Computed values

With B3LYP, we obtain for neutral Cd on the Te site (CdTe) (next to 4 Cd) in trigonal Cd$_{3}$Mg$_{3}$Se$_{4}$Te$_{2}$ in P3m1 (48 atoms/cell) a theoretical widest gap near the Fermi level of 1.178 eV and a theoretical gap between filled and empty levels of 0.271 eV.
Calculations on an In-for-Sn substitution (InSn) in tetragonal SnGeO$_{2}$ in P4/nmm (substitution level 1/8) with SCAN+rVV10 yield a theoretical widest gap near the Fermi level of 0.361 eV and a theoretical gap between filled and empty levels of 0.000 eV.
With HSE06 hybrid DFT, we obtain for a neutral vacant Ca site (VCa) (6-fold site) in triclinic Zn$_{2}$Ca$_{2}$As$_{3}$ in P$\bar{1}$ (28 atoms/cell) a theoretical widest gap near the Fermi level of 0.781 eV and a theoretical gap between filled and empty levels of 0.000 eV.
With sX-LDA, we obtain for a 2D sheet of Mo$_{2}$WSe$_{3}$Te$_{3}$ a theoretical widest gap near the Fermi level of 1.591 eV and a theoretical gap between filled and empty levels of 1.591 eV.
With DD-RSH-CAM, we obtain for a neutral vacant Ti site (VTi) (site 2 of 2) in monoclinic Ti$_{2}$HfO$_{6}$ in Cm (36 atoms/cell) (remark: doubtful) a theoretical widest gap near the Fermi level of 3.128 eV.
With sX-LDA, we obtain for half-Heusler PtTiGe a theoretical widest gap near the Fermi level of 1.002 eV and a theoretical gap between filled and empty levels of 1.002 eV.
Calculations on Rh substituting for Ge in pyrite-type GeN2 in Pa-3 (1 in 16) with HISS yield a theoretical widest gap near the Fermi level of 3.281 eV, a theoretical gap between filled and empty levels of 0.591 eV, a net spin moment of the cell of 1 μB and a largest spin moment on one atom of 0.455 μB.
Calculations on a neutral Tl vacancy in TlBr in Cmcm (24-atom cell) with HSE06 hybrid DFT yield a theoretical widest gap near the Fermi level of 2.793 eV and a theoretical gap between filled and empty levels of 0.000 eV. Experiment gives undoped TlBr (Pm-3m) a band gap of 2.68 eV.